First-principles data

Calculations on a two-dimensional structure of tantalum(IV) sulfide (space group R-3m) (N = 4 layers) with MS2 (remark: doubtful: the differences between the cells may be largely numerical noise or rounding) yield a density of states within about 0.2 eV of the Fermi energy of 0.465 states/eV per atom.
With PBE, we obtain for the ordered CsBr0.5I0.5 (110) surface (space group P4/mmm) (t_film = 15.5 Å) a CBM depth below vacuum of 1.39 eV.
With PBE, we obtain for Li8H6O6BrCl (space group Pm) (remark: doubtful) a direction-averaged hole mass mh (harmonic mean) of 3.477 mₑ.
Calculations on Nb_W (next to 6 S) in WSSe (space group P-6m2) (1 out of 8) with PBE+D3(BJ) yield a lattice parameter a of 3.238 angstrom, a cell length c of 12.31 angstrom, an average of the 6 shortest interatomic distances from the doping site of 2.450 angstrom and a lattice volume change on a per-atom basis of 0.384 %.
Experimentally, YAlO3 (P63/mmc) has a volume of 12.34 Å³/atom (diffraction). Calculations on yttrium orthoaluminate (space group R-3c) with PBEsol yield a cell volume per atom of 10.0 A^3/atom.
Calculations on O_N in strontium nitride iodide (space group R-3m) (1 out of 7) with PBEsol (remark: doubtful) yield a net magnetic moment of the simulation cell (spin only) of 0.382 μ_B and a largest single-site spin moment (m_max) of 0.009 μ_B.
With PBE+D3(BJ), we obtain for a two-dimensional structure of BiSbI6 (space group P312) (N = 2 layers) a CBM depth below vacuum of 3.99 eV.
Calculations on v_Ge[0] in TlGeI3 (space group Cmcm) (relative to the pure elements, supercell of 30 atoms) with PBEsol (remark: doubtful: it includes the strain energy of another functional's geometry) yield an E_f of 1.97 eV.